Calculated properties

Sr2CuGaO3S in P4/nmm, #129 (shear strain of +5.4% between the [001] and [110] directions) was studied in PBEsol, where its calculated band gap equals 0.75 eV. Experimentally, unstrained Sr2CuGaO3S (P4/nmm) has a band gap of 2.43 eV (powder, diffuse reflectance).
hafnium carbide (Hf2C) in P-3m1, #164 was studied in r2SCAN, where its density equals 12.40 g/cm³, its mean distance to the nearest neighbour equals 2.274 Å, its lattice constant a equals 3.280 Å, its lattice constant c equals 5.302 Å and its mean distance from the Hf site to its 3 nearest neighbours equals 2.274 Å.
Within r2SCAN, intermetallic NbAu2 in P6/mmm, #191 (-4.5% biaxial (11-20) strain at constant perpendicular cell length) (remark: doubtful) is found to have a mean Fermi velocity of 6.490 10⁵ m/s.
Cu2CdGeSe2Te2 in C2 was studied in GAM, where its volume equals 28.5 Å³/atom.
Within LAK, K3RbCl8F4 in I4/mmm, #139 (remark: doubtful: it includes the strain energy of another functional's geometry) is found to have a formation energy of -1.61 eV/atom.
Within rVV10, intermetallic UPt4Cd in F-43m, #216 (remark: not the ground state) is found to have a volume of 19.0 Å³/atom.
Within WC, intermetallic Pt2PdNi3 in P3m1, #156 (remark: doubtful: it includes the strain energy of another functional's geometry) is found to have a formation energy of 0.04 eV/atom.
L10 VRh was studied in PBEsol, where its volume equals 13.2 Å³/atom. In the lab, it shows a volume of 13.58 Å³/atom (diffraction).
intermetallic Nb3Ag in Pm-3n, #223 was studied in r2SCAN, where its density of states within about 0.2 eV of the Fermi level equals 1.423 states/eV per atom, its shear modulus (Hill average) equals 53.60 GPa, its Young's modulus (Hill average) equals 145.8 GPa, its elastic constant C11 equals 293.9 GPa, its elastic constant C12 equals 113.5 GPa and its elastic constant C44 equals 37.29 GPa.
SbOBr in P4/nmm, #129 was studied in r2SCAN+D3(BJ), where its mean electron effective mass equals 0.36 m_e.
iridium germanide (Ir3Ge) in Pm-3m, #221 was studied in SevenNet-l3i5 (machine-learned potential), where its shear modulus (Hill average) equals 85.88 GPa, its Young's modulus (Hill average) equals 236.6 GPa, its elastic constant C11 equals 402.6 GPa, its elastic constant C12 equals 280.7 GPa, its elastic constant C44 equals 108.1 GPa and its Poisson's ratio (Hill average) equals 0.377.
LiZrPtIn in P4/nmm was studied in LAK (remark: doubtful: it includes the strain energy of another functional's geometry), where its formation energy equals -0.71 eV/atom.
Within MACE-MPA-0 (machine-learned potential), NiIrPt in Imma (at 4.5 GPa) is found to have a volume of 13.9 Å³/atom.
Y2ZrC3 in P-3m1 was studied in optB86b-vdW, where its density of states within about 0.2 eV of the Fermi level equals 0.626 states/eV per atom.
Within M06-HF, AuGaOS in P2_1/c, #14 is found to have a calculated smallest direct gap of 9.161 eV and a median energy of the optical transitions of 13.46 eV.
Within r2SCAN, Cu2ZnSiS2Te2 in C2, #5 is found to have a volume of 21.9 Å³/atom.
Within optB86b-vdW, CdSnSSe in Pmm2, #25 (pressurized to 8 GPa) is found to have a density of states within about 0.2 eV of the Fermi level of 0.241 states/eV per atom.
Within r2SCAN, niobium chromium carbide (Nb3Cr5C4) in P4mm, #99 (↑↓↑↓ spin stacking of (110) planes) is found to have a net magnetic moment of 0.00 μB/atom.
intermetallic MnFePtPd in Imm2, #44 was studied in MACE-MPA-0 (machine-learned potential), where its volume equals 14.5 Å³/atom.
hafnium zirconium tantalum telluride (HfZrTaTe6) in Cm, #8 was studied in vdW-DF-C09, where its density of states within about 0.2 eV of the Fermi level equals 0.465 states/eV per atom.
Within PBEsol+DMFT, lead vanadium oxide (Pb2VO4) in I4/mmm, #139 (fixed Ba2VO4 cell) is found to have a largest lasting moment of a d shell in the paramagnet of 0.769 μB, a largest instantaneous moment of a d shell of 1.583 μB and a mass enhancement of the quasiparticles of 2.139.
Within rMS-RPBEl, L12 TaCo3 (+3% [111] uniaxial strain, lateral dimensions fixed) is found to have a calculated band gap of 0.00 eV.
Within SCAN, niobium molybdenum oxide (Nb2MoO8) in Cmm2, #35 is found to have a hole mass (harmonic mean over directions) of 2.393 m_e.
Within LDA, manganese vanadium selenide (MnVSe3) in P2_1/m, #11 (+1.5% (001) biaxial strain) is found to have a density of states within about 0.2 eV of the Fermi level of 0.743 states/eV per atom and a largest spin moment on one atom of 3.329 μB.